crystal & space group & case & theory & result & measured \\
\hline
Sr2EuAs4 & Fdd2 & compare: elements & DFT-PBEsol & PBEsol equilibrium volume 26.65 Å³ per atom; energy of formation ΔE$_f$ (GGA-PBEsol) -0.994 eV atom⁻¹; highest PBEsol on-site magnetic moment 6.69 Bohr magnetons & - \\
Fe2CuGe2 & Pmma & compare: mixture & DFT-PBEsol & PBEsol equilibrium volume 12.69 Å³ per atom; energy of formation ΔE$_f$ (GGA-PBEsol) -0.152 eV atom⁻¹; highest PBEsol on-site magnetic moment 1.28 Bohr magnetons & volume = 13.39 Å³/atom (diffraction) \\
Y$_2$Rh$_2$Au & Cmmm, No. 65 & compare: elements & DFT-PBEsol & PBEsol equilibrium volume 20.28 Å³ per atom; energy of formation ΔE$_f$ (GGA-PBEsol) -0.720 eV atom⁻¹ & - \\
ZrTi$_5$N$_6$ & C2/m, No. 12 & compare: mixture & DFT-PBEsol & PBEsol equilibrium volume 9.74 Å³ per atom; energy of formation ΔE$_f$ (GGA-PBEsol) -1.887 eV atom⁻¹ & - \\
MgPd$_2$Sn$_2$ & P$\bar{3}$m1, No. 164 & compare: elements & DFT-PBEsol & PBEsol equilibrium volume 19.41 Å³ per atom; energy of formation ΔE$_f$ (GGA-PBEsol) -0.577 eV atom⁻¹ & - \\
K$_3$OBr & Pm$\bar{3}$m, No. 221 & compare: mixture & DFT-PBEsol & PBEsol equilibrium volume 27.57 Å³ per atom; energy of formation ΔE$_f$ (GGA-PBEsol) -1.346 eV atom⁻¹ & - \\
LaPtGe & I41md & compare: elements & DFT-PBEsol & PBEsol equilibrium volume 22.42 Å³ per atom; energy of formation ΔE$_f$ (GGA-PBEsol) -1.089 eV atom⁻¹ & - \\
MgBeSi$_2$P$_4$ & I$\bar{4}$, No. 82 & compare: mixture & DFT-PBEsol & PBEsol equilibrium volume 18.57 Å³ per atom; energy of formation ΔE$_f$ (GGA-PBEsol) -0.350 eV atom⁻¹ & - \\
C15 LaPt2 & Fd-3m & compare: mixture & DFT-PBEsol & PBEsol equilibrium volume 19.39 Å³ per atom; energy of formation ΔE$_f$ (GGA-PBEsol) -1.072 eV atom⁻¹ & volume = 19.43 Å³/atom (diffraction) \\
fluorite-type PtIn$_2$ & - & compare: mixture & DFT-PBEsol & PBEsol equilibrium volume 21.56 Å³ per atom; energy of formation ΔE$_f$ (GGA-PBEsol) -0.482 eV atom⁻¹ & volume = 21.48 Å³/atom (diffraction) \\
CsLaTe$_2$ & R$\bar{3}$m, No. 166 & compare: mixture & DFT-PBEsol & PBEsol equilibrium volume 41.68 Å³ per atom; energy of formation ΔE$_f$ (GGA-PBEsol) -1.461 eV atom⁻¹ & - \\
YNiC & P4$_2$/mmc, No. 131 & compare: mixture & DFT-PBEsol & PBEsol equilibrium volume 14.76 Å³ per atom; energy of formation ΔE$_f$ (GGA-PBEsol) -0.432 eV atom⁻¹ & - \\
TiRu3Be8 & P3m1 & compare: mixture & DFT-PBEsol & PBEsol equilibrium volume 9.53 Å³ per atom; energy of formation ΔE$_f$ (GGA-PBEsol) -0.426 eV atom⁻¹ & - \\